Simulation summary

compound & space group & case & functional & remark & atomic volume [Å^3/atom] & lab value \\
\hline
MgBi2O6 & P42/mnm, tetragonal & -1% biaxial strain in the (001) plane & PET-OMat-S (machine-learned potential) & - & 13 & - \\
Mg2AgZn2Hg & C2/m & +1.5% biaxial strain in the (001) plane & HSE & - & 19 & - \\
Ta2Mo & Cmcm, orthorhombic & - & HSEsol+SOC & - & 17 & - \\
Hf3ZrN4 & Pmmm & - & r²SCAN & - & 12 & - \\
In5NP3As & Imm2, orthorhombic & - & r²SCAN & - & 24 & - \\
Au6CdAg & Cmmm, orthorhombic & - & r²SCAN & - & 18 & - \\
Li5HF4 & R-3m & +3% biaxial strain in the (0001) plane & r²SCAN & - & 8 & - \\
Mg6Ga3Si2Ge & C2 & -1.6% biaxial strain in the (001) plane & HISS & - & 19 & - \\
CsYS2 & R-3m & - & vdW-DF3-opt2 & - & 28 & - \\
ordered In0.5Ga0.25Al0.25P & P3m1, trigonal & at 6 GPa & r²SCAN & - & 22 & - \\
marcasite FeS2 & Pnnm, orthorhombic & at 8 GPa & PET-OMAD-S (machine-learned potential) & - & 12 & FeS2 (Pnnm) at ambient pressure: volume = 13.61 Å³/atom (diffraction) \\
La3SbBiAs & C2/c, monoclinic & at 0.5 GPa & GGA-PBEsol & - & 32 & - \\
GeSi2C3 & P3m1 & - & optB88-vdW & - & 11 & - \\
PbO2 & I41/amd, tetragonal & +3% biaxial strain in the (100) plane & GGA-PBEsol & - & 17 & unstrained PbO2 (P42/mnm): volume = 13.88 Å³/atom (diffraction) \\
Zr4W & I4/m, tetragonal & - & r²SCAN & - & 22 & - \\
NaGaSTe & Cc & - & MACE-MPA-0+D3(BJ) (machine-learned potential) & doubtful: it relaxed to a cell whose proportions differ from the given one's by over 8% & 26 & - \\
Al3NP2 & P3m1, trigonal & at 20 GPa & PET-MAD-S 1.6+D3(BJ) (machine-learned potential) & - & 14 & - \\
Zn2P & Fm-3m, cubic & - & HSE & - & 18 & - \\
Cs4Zn2SnSi & Amm2 & - & LC-ωPBE+SOC & - & 40 & - \\
FeCr2SnO6 & R3, rhombohedral & - & r2SCAN+rVV10 & - & 10 & - \\
LaRu2GeP & I4mm, tetragonal & +2% biaxial strain in the (001) plane & mBEEF & - & 18 & - \\
HfAgSi & P-6m2, hexagonal & - & GGA-PBEsol & - & 17 & - \\
Mg2Zn2SeS3 & C2 & - & PET-OMAD-S (machine-learned potential) & - & 22 & - \\
cubic SrCl2 & - & - & HSE06+D3 & - & 28 & volume = 28.30 Å³/atom (diffraction) \\